As measured, MnAl3 (phase not stated) has a band gap of 0 eV (metallic, no gap). With PBEsol+DMFT at 600 K with a fixed double counting, paramagnetic, we obtain for tetragonal MnAl3 [I4/mmm] (double counting: fixed, bands: pbesol, kelvin: 600) a charge gap of the paramagnetic DMFT solution of 0.0 eV, a largest long-lived local moment of the paramagnet along a single axis from dynamical mean-field theory of 1.84 μ_B and a maximum root-mean-square z component of the instantaneous local moment in DMFT of 2.50 μ_B.

Calculations on cubic beryllium phosphorus nitride (BeP2N4) [Fd-3m] with HSE06 hybrid DFT yield a ΔH_f of -0.6 eV atom⁻¹.

With r²SCAN+U+rVV10, we obtain for BiV3O6 [Pbcm] a net magnetization of 0.2 μ_B/atom.

Calculations on GdCrO4 [I41/amd] with r²SCAN+U yield a crystal density of 5.56 g cm⁻³ and an E_hull (compound itself excluded from the hull) of -6 meV/atom.

Calculations on rhombohedral KScTe2 [R-3m] with r²SCAN+rVV10 yield a K_0 of 35 GPa.

Calculations on monoclinic NiFeHfO5 [Pc] with r²SCAN+U yield a maximum magnetic moment on an individual atom of 3.87 μ_B, a saturation magnetization of 0.14 T and a ferromagnetic stabilization energy relative to the lowest competing magnetic order of -70 meV per magnetic atom.

Calculations on AgS [Cmce] with r²SCAN+rVV10 yield a ΔH_f of 0.0 eV atom⁻¹.

Calculations on the (331) face of cubic NiPd2Zn [Fm-3m] with r2SCAN meta-GGA yield a surface energy γ of 1.7 J m⁻².

With r²SCAN+rVV10, we obtain for Mn2GeTaSe6 [Pm] a mean atomic volume of 22 Å3/atom.

Calculations on tetragonal Ba2GeSiP4 [P42/nnm] with r2SCAN meta-GGA yield a net magnetization of 0.0 μ_B/atom.

With r²SCAN+rVV10, we obtain for orthorhombic YNbPd2Se5 [Amm2] a ΔH_f of -1.0 eV atom⁻¹.

With r²SCAN+U, we obtain for CuNi2CrO6 [P1] (remark: the magnetic order is undecided) a maximum magnetic moment on an individual atom of 1.68 μ_B, a saturation magnetization of 0.25 T and a modulus of the electron spin polarization P(E_F) of 24 %.

As measured, NiWO4 (P2/c) has a volume of 10.65 Å³/atom (diffraction). With r²SCAN+U, we obtain for tetragonal nickel tungsten oxide (NiWO4) [I41md] a mean atomic volume of 11 Å3/atom.

With r2SCAN meta-GGA, we obtain for ZrNi4Ag [F-43m] a crystal density of 9.24 g cm⁻³, an E_hull (compound itself excluded from the hull) of -16 meV/atom, a cohesive energy per atom of 4.85 eV atom⁻¹ and a D(E_F) of 0.61 per eV per atom.

With r²SCAN+rVV10, we obtain for rhombohedral Sb2Te3 [R-3m] a calculated lowest direct bandgap of 0.29 eV.

Calculations on the (010) face of monoclinic MnFeF5 [C2/c] with r²SCAN+U yield a surface energy γ of 0.6 J m⁻².